Computed values

crystal, symmetry, system, method, remark, calculated energy gap [eV], experiment
NbSe, P-6m2, -, MS2, -, 0.00, -
Ag2Cd2In2TeSe5, "P1, #1", at the lattice parameters of Ag2Zn2In2TeSe5, HSE06, doubtful: this method may have relaxed the cell to another structure than the given one, 0.87, -
Ti3Pt, "Pm-3n, #223", -2% equibiaxial strain in (111), HSEsol+SOC, -, 0.00, "unstrained Ti3Pt (Pm-3n): band gap 0 eV (a metal, no gap)"
CdHgVO4, "Cm, #8", -, r²SCAN, -, 0.73, -
MgCN2, "R-3m, #166", -, GW (G0W0@r2SCAN), -, 6.55, -
CdHgZn2Te2Se2, P2, -, HSE06, -, 1.10, -
CsIrS2, "R-3m, #166", -, HSE06, -, 2.26, -
Y2PtGa, "Amm2, #38", -, HSE06, -, 0.00, -
GaAsSiTe, "P3m1, #156", at the lattice parameters of GaAsSiSe, PBEsol0, -, 1.00, -
CrB-type ScSi, -, under an applied pressure of 5 GPa, HSE06, -, 0.00, "ScSi (Cmcm) at ambient pressure: band gap 0 eV (metallic, no gap)"
AlB2-type TaB2, "P6/mmm, #191", -, optB88-vdW, -, 0.00, "band gap 0 eV (metallic, no gap)"
W2RuIr, "I4/mmm, #139", -, HSE06, -, 0.00, -